{"compound": "As2CaCd2", "space_group": "P-3m1", "system": "biaxially strained by -1.5% in the (0001) plane", "method": "PBEsol+D3(BJ)", "remark": "without LO-TO splitting", "top zone-centre optical mode [cm-1]": 204}
{"compound": "SSn2Te", "space_group": "Cm", "system": "-3% strain applied along the [100] axis", "method": "PW91", "strain energy [meV per atom]": 3.288, "σ_uniaxial (tensile > 0) [GPa]": -1.263}
{"compound": "O6PbSnSrTi", "space_group": "P4_2/mmc", "method": "HSEsol", "remark": "doubtful: it includes the strain energy of another functional's geometry", "energy relative to the F-43m ordering [meV per atom]": 8.874}
{"compound": "3R-tantalum diselenide", "experiment": "TaSe2 (P63/mmc): plasma energy 0.746 eV (single crystal, along c, polarised reflectivity)", "method": "PBE+D3(BJ)", "remark": "doubtful", "Drude ħω_p (c-axis component) [eV]": 1.312}
{"compound": "GeSb2Se2Te2", "system": "nanosheet", "method": "HSEsol", "remark": "doubtful", "VBM depth below vacuum [eV]": 6.24}
{"compound": "CuLiSb6Zr4", "space_group": "I-42m", "method": "DFT (PBEsol)", "V/N [Å3/atom]": 21.8}
{"compound": "Ga2InLuO6", "space_group": "P-3m1", "method": "DFT (r2SCAN)", "remark": "doubtful: it includes the strain energy of another functional's geometry", "formation energy [eV atom⁻¹]": -2.55}
{"compound": "BaCaO6V2", "space_group": "P-6m2", "method": "DFT (r2SCAN)", "magnetization M [Bohr magnetons per atom]": 0.01}
{"compound": "bismuth", "space_group": "P4/nmm", "system": "P = 0.5 GPa", "experiment": "Bi (R-3m) at ambient pressure: volume 35.38 Å³/atom (diffraction)", "method": "SCAN", "remark": "doubtful", "V/N [Å3/atom]": 33.7}
{"compound": "AgBS2", "space_group": "R3m", "method": "PET-OMAD-S (machine-learned potential)", "formation energy [eV atom⁻¹]": -0.01}
{"compound": "NbPtS6Sn", "space_group": "Cm", "system": "biaxially strained by -0.8% in the (010) plane", "method": "PBE+D3(BJ)", "lattice parameter a [angstrom]": 12.51, "cell parameter along the b axis [angstrom]": 3.526, "c lattice constant [angstrom]": 8.318, "crystallographic density Dx [g/cm³]": 5.639, "average nearest-neighbor distance [angstrom]": 2.429, "minimum distance from Nb to its nearest neighbors [angstrom]": 2.342}
{"compound": "InN3ScY", "space_group": "C2/m", "system": "P = 4 GPa", "method": "DFT (r2SCAN)", "directional harmonic mean hole mass ⟨1/mh*⟩⁻¹ [m0]": 0.589}
{"compound": "VPtSSe3", "space_group": "P3m1", "method": "PBEsol+D3(BJ)-ATM", "formation energy [eV atom⁻¹]": -0.55}
{"compound": "L21 CuNi2Sn", "experiment": "volume 13.05 Å³/atom (diffraction)", "method": "optB88-vdW", "V/N [Å3/atom]": 13.6}
{"compound": "KLaO6Ru2", "space_group": "P4/mmm", "method": "DFT (PBEsol)", "formation energy [eV atom⁻¹]": -1.83}
{"compound": "ThGeS", "space_group": "I4/mmm", "method": "PET-MAD-S 1.6 (machine-learned potential)", "lowest optical-branch frequency at the BZ center (negative for an imaginary mode) [cm-1]": 80.01}